We ran PET-OMat-S (machine-learned potential) on PdCoSi2 (#123) and found that its formation energy from the elements is -0.3 eV per atom.

We ran PET-MAD-S 1.6 (machine-learned potential) on Zn2Ta (#227) and found that its V/N is 15 Å³ per atom.

We ran PET-OMAD-S (machine-learned potential) on Ti2ScHfSi4 (#6) and found that its V/N is 16 Å³ per atom.

When In2AsAl2N5 (#160) is calculated with PBE+D3, the density of states within about 0.2 eV of the Fermi energy is 0.085 states/eV per atom.

When Al2BiLaO6 (#121) is calculated with PBE (remark: doubtful: it includes the strain energy of another functional's geometry), the formation energy from the elements is -2.6 eV per atom.

When Fe4RbBaAs4 (#65) (spin-polarized, FM) is calculated with r2SCAN (remark: doubtful: it includes the strain energy of another functional's geometry), the formation energy from the elements is -0.3 eV per atom.

We ran optB88-vdW on ordered Si0.5Ge0.5 (#194) (remark: doubtful: it includes the strain energy of another functional's geometry) and found that its energy difference ΔE with respect to the C2/m phase is 372.1 meV/atom.

We ran PBEsol on NiFe2 (#225) and found that its density of states within about 0.2 eV of the Fermi energy is 1.150 states/eV per atom, its mean carrier speed at the Fermi energy is 2.468 10⁵ m/s, its spin polarization ratio near the Fermi energy is -70.98 %, its C11 is 183.9 GPa, its C12 is 143.3 GPa and its C44 is -11.03 GPa.

We ran PET-OMat-S (machine-learned potential) on MoTa4C5 (#166) and found that its polycrystalline shear modulus in the Voigt-Reuss-Hill approximation is 175.2 GPa, its E_Hill is 444.2 GPa, its C11 is 537.1 GPa, its C12 is 190.7 GPa, its C13 is 228.5 GPa and its C33 is 496.5 GPa.

We ran PBEsol on zinc-blende GaSb (F-43m) and found that its compression modulus is 51 GPa. Experimentally, it has a bulk modulus of 57 GPa.

We ran LDA on MoNb2VSi8 (#123) and found that its formation energy from the elements is -0.5 eV per atom.

We ran LDA on AuAgBa2Sb2 (#187) (fixed Ba2AgAuBi2 cell) and found that its mean NN distance is 3.064 Å and its mean bond length between the Sb site and its 3 nearest neighbours is 2.802 Å.

We ran PBEsol on NbW2ReS8 (Pmm2) (+1.6% uniaxial strain along [001]) (remark: doubtful) and found that its CBM effective mass is 0.68 m₀.

When Zr3N4 (#220) is calculated with PBE, the theoretical density is 4.871 g cm⁻³, the mean NN distance is 2.080 Å, the a-axis length is 7.661 Å and the mean bond length between the Zr site and its 4 nearest neighbours is 2.080 Å. As measured, Zr3N4 (cubic (c-Zr3N4), I-43d) has a density of 7.15 g/cm³.

We ran PBEsol on ordered CuGa0.5Al0.5O2 (#58) (-1.5% equibiaxial strain in (001)) and found that its V/N is 10 Å³ per atom.

We ran HSE06@PBE on ordered Ga0.5Al1.5O3 (#148) (ordered, space group R-3, 12% unlike pairs) and found that its computed band gap is 6.3 eV. In the lab, Ga0.5Al1.5O3 (alloy, R-3c) shows a band gap of 7.88 eV (film, XPS energy-loss onset).

When Hf9Mo3CrAs (P63/mmc) is calculated with PBE, the formation energy from the elements is -0.2 eV per atom.

We ran PET-OMat-S (machine-learned potential) on InGa2As2Bi (P3m1) and found that its V/N is 29 Å³ per atom.

We ran PBE+D3(BJ) on H2CdO2 (#164) and found that its computed direct gap Eg,dir is 2.055 eV.

When α-GaN (+1.5% equibiaxial strain in (0001)) is calculated with GW (G0W0 from PBE), the computed direct gap Eg,dir is 2.887 eV. As measured, unstrained GaN (wurtzite, P63mc) has a band gap of 3.5 eV.

When WHf2SnS8 (C2/m) is calculated with PBEsol, the V/N is 22 Å³ per atom.

When ordered Sc0.5Al0.5N (#156) is calculated with PBEsol, the computed direct gap Eg,dir is 2.837 eV.

When ordered As2Se0.5S0.5 (#164) is calculated with PBE+D3(BJ) (remark: doubtful: it relaxed to a cell whose proportions differ from the given one's by over 8%), the V/N is 21 Å³ per atom.

When a sheet of CdBiSbTe4 (on the lattice of MnBiSbTe4) is calculated with PBEsol, the mean NN distance is 2.974 Å, the out-of-plane distance between the outermost atoms is 10.94 Å and the mean bond length between the Cd site and its 6 nearest neighbours is 2.963 Å.